DFT results

Task: estimate the DFT-PBE result for Sr5Sb3O12 (space group P-1) (under uniaxial strain of -1.6% in the [010] direction).
Answer: a-axis lattice constant 5.936 Å, lattice parameter b 5.892 Å, c 8.419 Å, theoretical density 5.614 g/cm^3, average distance from each atom to its closest neighbor 2.142 Å and minimum distance from Sr to its nearest neighbors 2.378 Å

Task: estimate the DFT-PBE result for Ag2Cu3NiSn2 (space group Pm) (under biaxial strain of +3% in the (100) plane).
Answer: a-axis lattice constant 4.656 Å, lattice parameter b 4.600 Å, c 6.059 Å, theoretical density 8.991 g/cm^3, average distance from each atom to its closest neighbor 2.670 Å and minimum distance from Sn to its nearest neighbors 2.639 Å

Q: What does DFT-PBEsol give for Cs2LiInCl6 (space group P4/mmm) (+2.4% uniaxial strain along [110])?
A: The a-axis lattice constant is 5.188 Å, the c is 10.51 Å, the theoretical density is 3.526 g/cm^3, the average distance from each atom to its closest neighbor is 2.702 Å, the minimum distance from Cs to its nearest neighbors is 3.428 Å and the maximum distance from Cs to its first-shell neighbors is 3.428 Å.

Task: estimate the DFT-PBE result for MoCoSi (space group P-62m) (under uniaxial strain of +1.5% in the [11-20] direction).
Answer: a-axis lattice constant 6.046 Å, c 3.597 Å, theoretical density 7.939 g/cm^3, average distance from each atom to its closest neighbor 2.384 Å, minimum distance from Mo to its nearest neighbors 2.513 Å and maximum distance from Mo to its first-shell neighbors 3.185 Å

Q: What does DFT-r2SCAN give for HT-clinoenstatite magnesium metasilicate (under biaxial strain of +1.5% in the (001) plane)?
A: The a-axis lattice constant is 10.22 Å, the lattice parameter b is 8.832 Å, the c is 5.284 Å, the theoretical density is 3.047 g/cm^3, the average distance from each atom to its closest neighbor is 1.699 Å and the minimum distance from Mg to its nearest neighbors is 2.021 Å.
When unstrained MgSiO3 (enstatite, Pbca) is measured, the density is 3190 kg/m³.

Q: What does DFT-PBEsol give for Pb2AlNbO6 (space group P4/mmm) (under biaxial strain of +1.2% in the (110) plane)?
A: The a-axis lattice constant is 3.949 Å, the c is 7.894 Å, the theoretical density is 8.502 g/cm^3, the average distance from each atom to its closest neighbor is 2.096 Å, the minimum distance from Al to its nearest neighbors is 1.953 Å and the maximum distance from Al to its first-shell neighbors is 1.975 Å.

Q: What does DFT-PBEsol give for zinc oxide (space group P4_2/mnm)?
A: The a-axis lattice constant is 5.528 Å, the c is 3.249 Å, the theoretical density is 5.445 g/cm^3, the average distance from each atom to its closest neighbor is 1.942 Å, the minimum distance from Zn to its nearest neighbors is 1.942 Å and the maximum distance from Zn to its first-shell neighbors is 2.012 Å.
In the lab, ZnO (zincite, P63mc) shows a density of 5.6 g/cm³ (synthetic).

Q: What does DFT-PBEsol give for TaWCo6 (space group P-6m2) (under uniaxial strain of -1% in the [0001] direction)?
A: The a-axis lattice constant is 5.081 Å, the c is 4.025 Å, the theoretical density is 13.25 g/cm^3, the average distance from each atom to its closest neighbor is 2.453 Å, the minimum distance from W to its nearest neighbors is 2.520 Å and the maximum distance from W to its first-shell neighbors is 2.542 Å.

Q: What does PBE+D3(BJ) give for Zr2N2ClBr (space group Pmm2) (under biaxial strain of +1.6% in the (001) plane)?
A: The a-axis lattice constant is 3.623 Å, the lattice parameter b is 4.182 Å, the c is 8.240 Å, the theoretical density is 4.335 g/cm^3, the average distance from each atom to its closest neighbor is 2.335 Å and the minimum distance from N to its nearest neighbors is 2.155 Å.

Q: What does DFT-PBE give for CdFeO2 (space group Pmmm)?
A: The a-axis lattice constant is 3.180 Å, the lattice parameter b is 3.307 Å, the c is 4.595 Å, the theoretical density is 6.883 g/cm^3 and the average distance from each atom to its closest neighbor is 2.294 Å.

Task: estimate the PBE+U result for GdAg6In6 (space group C2/m).
Answer: a-axis lattice constant 13.81 Å, lattice parameter b 5.846 Å, c 9.695 Å and conventional unit cell angle β 134.2 degrees

Q: What does DFT-r2SCAN give for BaSrZr2O6 (space group Cmmm)?
A: The a-axis lattice constant is 8.285 Å, the lattice parameter b is 8.335 Å, the c is 4.198 Å, the theoretical density is 5.766 g/cm^3 and the average distance from each atom to its closest neighbor is 2.228 Å.

Task: estimate the DFT-PBEsol result for TiSi3O8 (space group Cmmm) (under biaxial strain of -2.4% in the (100) plane).
Answer: a-axis lattice constant 6.092 Å, lattice parameter b 5.975 Å, c 5.387 Å, theoretical density 4.406 g/cm^3, average distance from each atom to its closest neighbor 1.771 Å and minimum distance from Ti to its nearest neighbors 1.891 Å

Task: estimate the DFT-PBEsol result for GaAl2AsSb2 (space group Imm2) (pressurized to 4.5 GPa).
Answer: a-axis lattice constant 4.150 Å, lattice parameter b 12.44 Å, c 5.853 Å, theoretical density 4.860 g/cm^3, average distance from each atom to its closest neighbor 2.476 Å and minimum distance from As to its nearest neighbors 2.411 Å

Task: estimate the DFT-PBE result for HfMn6Sn6 (space group P6/mmm) (under biaxial strain of +1.5% in the (0001) plane).
Answer: a-axis lattice constant 5.475 Å, c 8.908 Å, theoretical density 8.764 g/cm^3, average distance from each atom to its closest neighbor 2.752 Å, minimum distance from Mn to its nearest neighbors 2.712 Å and maximum distance from Mn to its first-shell neighbors 2.830 Å
In experiments on unstrained HfMn6Sn6 (P6/mmm), a = 5.449, c = 8.977 Å (300 K, neutron powder diffraction).

Task: estimate the DFT-PBEsol result for an atomically thin sheet of MoReS2Se2.
Answer: a-axis lattice constant 3.139 Å, lattice parameter b 5.547 Å, average distance from each atom to its closest neighbor 2.420 Å and geometric thickness (center to center of the outermost atoms) 3.433 Å

Q: What does rev-vdW-DF2 give for GeSi3C3Sn (space group P3m1)?
A: The a-axis lattice constant is 3.092 Å, the c is 13.79 Å, the theoretical density is 4.530 g/cm^3 and the average distance from each atom to its closest neighbor is 2.010 Å.

Q: What does DFT-PBEsol give for an atomically thin sheet of Sn3S2Se4?
A: The a-axis lattice constant is 3.748 Å, the lattice parameter b is 19.45 Å, the average distance from each atom to its closest neighbor is 2.635 Å, the geometric thickness (center to center of the outermost atoms) is 3.237 Å, the minimum distance from Se to its nearest neighbors is 2.684 Å and the maximum distance from Se to its first-shell neighbors is 2.713 Å.

Q: What does DFT-PBE give for HgMgS2 (space group P3m1) (-1% uniaxial strain along [0001])?
A: The a-axis lattice constant is 4.159 Å, the c is 6.641 Å, the theoretical density is 4.823 g/cm^3, the average distance from each atom to its closest neighbor is 2.501 Å, the minimum distance from Mg to its nearest neighbors is 2.469 Å and the maximum distance from Mg to its first-shell neighbors is 2.492 Å.

Q: What does PBE+D3(BJ) give for In2Ga2SSe3 (space group R3m) (under biaxial strain of +0.8% in the (0001) plane)?
A: The a-axis lattice constant is 3.882 Å, the c is 48.18 Å, the theoretical density is 5.054 g/cm^3, the average distance from each atom to its closest neighbor is 2.550 Å, the minimum distance from Se to its nearest neighbors is 2.511 Å and the maximum distance from Se to its first-shell neighbors is 2.628 Å.

Q: What does DFT-r2SCAN give for Sr2TiNbO6 (space group P4/mmm) (-1.5% biaxial strain in the (001) plane)?
A: The a-axis lattice constant is 5.531 Å, the c is 4.018 Å, the theoretical density is 5.565 g/cm^3, the average distance from each atom to its closest neighbor is 2.123 Å, the minimum distance from O to its nearest neighbors is 1.942 Å and the maximum distance from O to its first-shell neighbors is 2.009 Å.

Task: estimate the DFT (LDA) result for Ge3Si3N8 (space group Imm2).
Answer: a-axis lattice constant 5.594 Å, lattice parameter b 5.618 Å, c 7.933 Å, theoretical density 5.517 g/cm^3, average distance from each atom to its closest neighbor 1.842 Å and minimum distance from Ge to its nearest neighbors 1.840 Å

Q: What does DFT-PBE give for KLiTa2O6 (space group Pmm2) (under uniaxial strain of +0.8% in the [010] direction)?
A: The a-axis lattice constant is 4.002 Å, the lattice parameter b is 8.066 Å, the c is 4.027 Å, the theoretical density is 6.437 g/cm^3, the average distance from each atom to its closest neighbor is 2.038 Å and the minimum distance from Ta to its nearest neighbors is 1.884 Å.

Task: estimate the PBE+D3(BJ) result for In2Ga6Se5S3 (space group P3m1) (under uniaxial strain of +0.8% in the [11-20] direction).
Answer: a-axis lattice constant 3.769 Å, c 31.82 Å, theoretical density 4.807 g/cm^3, average distance from each atom to its closest neighbor 2.470 Å, minimum distance from S to its nearest neighbors 2.395 Å and maximum distance from S to its first-shell neighbors 2.512 Å